First-principles data

* Ir1 N3 Sr3 (space group P6_3/m), (12-30) slab: r²SCAN work function 2.69 eV
* YMn2B6 (space group Immm): r²SCAN with spin-orbit coupling in second variation orbital moment of the most magnetic atom in r2SCAN -0.005 μB
* cubic K2LiAlF6: AFQMC on cohesion (against r²SCAN) correction by AFQMC to the cohesive energy 0.03 eV per atom
* Hf1 W7 (space group Im-3m): r²SCAN volume 16.3 Å³/atom
* Heusler LiNi2Ge (space group Fm-3m), (111) slab, spin-restricted: r²SCAN surface energy 1.28 J/m2
* Mg6 Ni1 (space group P-1), (21-1) slab, spin-restricted: r²SCAN surface energy 0.80 J/m2
* C15 ThRu2, spin-restricted: r²SCAN energy of formation -0.30 eV/atom; vs measured: ThRu2 (Fd-3m): formation enthalpy -86.69 kJ/mol (high-temperature direct synthesis calorimetry)
* Dy1 Ni4 Th1 (space group Pmmm), (112) slab: r²SCAN surface energy 1.53 J/m2